Simulation summary

compound & symmetry & system & measured & functional & cell volume per atom [Å³ per atom] \\
\hline
Mg$_3$P$_2$ & #164 & - & Mg3P2 (Pn-3m): volume 20.75 Å³/atom (diffraction) & PET-MAD-S 1.6 (machine-learned potential) & 19.4 \\
IrCo & #166 & - & - & DFT-PBEsol & 12.4 \\
ordered W$_{0.8}$Mo$_{0.2}$N & #187 & (0001)-plane biaxial strain: +2% & - & SevenNet-0 (machine-learned potential) & 10.7 \\
Sn$_2$WSiO$_8$ & #160 & at p = 2 GPa & - & WC & 26.4 \\
CaF2-type CoSi$_2$ & - & uniaxially strained by -1% along [111] & unstrained CoSi2 (Fm-3m): volume 12.87 Å³/atom (diffraction) & DFT-PBE & 12.8 \\
ordered AlAs$_{0.5}$Sb$_{0.5}$ & #160 & - & - & DFT-PBE & 27.1 \\
YScAlN3 & Cm & +1% uniaxial strain along [010] & - & DFT-PBEsol & 11.3 \\
beta-pyrochlore RbOs$_2$O$_6$ & - & (001)-plane biaxial strain: +1% & unstrained RbOs2O6 (Fd-3m): volume 14.34 Å³/atom (2 K, diffraction) & PET-OMat-S (machine-learned potential) & 15.2 \\